Task: estimate the r²SCAN result for monoclinic Nb2Te in No. 12.
Answer: ⟨ε2^inter⟩ (λ = 800–2500 nm) 44.3, ⟨σ_abs⟩/V over the 700–1350 nm band for a small sphere in H₂O 4.5 μm² per μm³ and ⟨σ_abs⟩/V over the 400–700 nm band for a small sphere in H₂O 12.6 μm² per μm³

Q: What does HSE06, with r²SCAN's spin-orbit correction give for monoclinic bismuth disulfide (BiS2) in No. 12?
A: The theoretical energy gap of the photodiode's absorbing layer is 1.28 eV.

Q: What does r²SCAN give for a (001)-oriented surface of monoclinic KNbS5 in No. 14?
A: The surface formation energy is 0.14 J/m².

Task: estimate the r²SCAN result for orthorhombic Ge2PtSr in No. 63.
Answer: root-mean-square Fermi speed ⟨v_F²⟩^(1/2) 6.87 10⁵ m/s, ωp,a 4.78 eV, ħω_p,b 3.70 eV and plasma frequency ωp along c 4.60 eV

Task: estimate the r²SCAN+rVV10 result for rhombohedral Al2CaS2Se2 in No. 166 (remark: or more).
Answer: mh* along the heaviest direction 50 m₀

Task: estimate the r²SCAN result for monoclinic N4Sc3Zr3 in No. 12.
Answer: formation energy from the elements -1.64 eV/atom

Q: What does r²SCAN give for orthorhombic BSe3Y4 in No. 65?
A: The ⟨ε2^inter⟩ (λ = 800–2500 nm) is 8.3, the ⟨σ_abs⟩/V over the 700–1350 nm band for a small sphere in H₂O is 10.7 μm² per μm³ and the ⟨σ_abs⟩/V over the 400–700 nm band for a small sphere in H₂O is 18.0 μm² per μm³.

Task: estimate the at 0 K, r²SCAN result for KSmMo2O8 in I-4.
Answer: largest component of the clamped Pockels tensor 2.85 pm/V, maximum clamped EO figure of merit n³r/εr (εr in the field direction) 1.84 pm/V and clamped (n³r)_max 20.9 pm/V

Q: What does r²SCAN give for monoclinic CoFe3Ga in No. 8?
A: The site magnetic moment (max.) is 2.92 μ_B, the volume magnetization μ0M is 1.86 T, the absolute spin polarisation at the Fermi level is 25 % and the magnetic energy difference ΔE = E_other − EFM (lowest-energy other order) is 56 meV per magnetic atom.

Q: What does derived from AMSET without the carriers' screening of phonons (r²SCAN's bands fitted to HSE06's, with spin-orbit coupling), and from the phonons' Boltzmann equation (r²SCAN+rVV10) give for monoclinic diindium triselenide (In2Se3) in No. 9 (temperature: 600, bands: hse06, carriers: holes, doping: 19)?
A: The dimensionless figure of merit at 600 K, optimized over hole concentration, with the phonon thermal conductivity scaled from 300 K is 0.183.

Task: estimate the r²SCAN result for tetragonal NiSiY in No. 129.
Answer: rigidity modulus 54 GPa and elastic modulus 137 GPa

Task: estimate the r²SCAN result for GaGeO3 in P-31m.
Answer: incompressibility 139 GPa

Task: estimate the r²SCAN with independent particles and HSE06's gap, where absorption reaches 1 per μm result for chalcopyrite CdSnP2 in I-42d.
Answer: E(α = 1 μm⁻¹) 1.33 eV

Q: What does r²SCAN+D4 give for monoclinic AsSb3Te6 in No. 8?
A: The volume is 32.0 Å^3/atom.

Task: estimate the r²SCAN result for cubic CRh3Th in No. 221.
Answer: ρ_calc 12.00 g/cm3, atomisation energy per atom 6.40 eV/atom and electronic density of states at the Fermi level N(EF) 1.075 per eV per atom

Task: estimate the HSE06+D3 result for β-V2O5 in P21/m.
Answer: volume 11.1 Å^3/atom
Experimentally, V2O5 (Pmmn) has a volume of 12.65 Å³/atom (diffraction).

Task: estimate the r²SCAN result for a (112)-oriented surface of tetragonal BCo5Si2 in No. 140.
Answer: surface formation energy 2.15 J/m²

Q: What does Boltzmann equation in r²SCAN give for tetragonal Ag2FeSe4Sn in No. 121?
A: The off-diagonal share of κ_lat at 300 K with the r2SCAN meta-GGA is 11.09 % and the mean fractional phonon linewidth ⟨Γ/ω⟩ at T = 300 K from r²SCAN is 6.1 %.

Q: What does HSE06 give for Zn2AlO2N in Pca21?
A: The theoretical Eg is 3.07 eV.

Q: What does r²SCAN, from the optical spectrum give for tetragonal AlGeZr4 in No. 97?
A: The plasma frequency of the conduction electrons is 3.18 eV.

Task: estimate the HSE06 with independent particles, at long wavelengths result for Te3SeO8 in P-1 (wavelength: 532).
Answer: n(0) (HSE06, IPA) 2.11 and Δn(ω→0) (IPA on HSE06 bands) 0.067

Q: What does r²SCAN+rVV10 give for tetragonal CuORb in No. 139?
A: The formation energy from the elements is -1.07 eV/atom.

Q: What does Boltzmann equation in r²SCAN give for monoclinic bismuth orthoborate (BiBO3) in No. 14?
A: The off-diagonal share of the lattice thermal conductivity at 300 K from r2SCAN Boltzmann transport is 17.93 %, the lattice thermal conductivity anisotropy ratio κ_max/κ_min at 300 K (BTE, r2SCAN) is 1.48, the lowest principal lattice thermal conductivity at 300 K from the phonon Boltzmann equation with r2SCAN force constants is 1.65 W/mK, the average phonon broadening relative to mode frequency at 300 K from the BTE with the r2SCAN functional is 3.39 % and the orientation-averaged phonon thermal conductivity at 300 K from r²SCAN Boltzmann transport calculations is 2.06 W/mK.

Q: What does HSE06 give for trigonal F9Li4V2 in No. 165?
A: The theoretical Eg is 1.97 eV.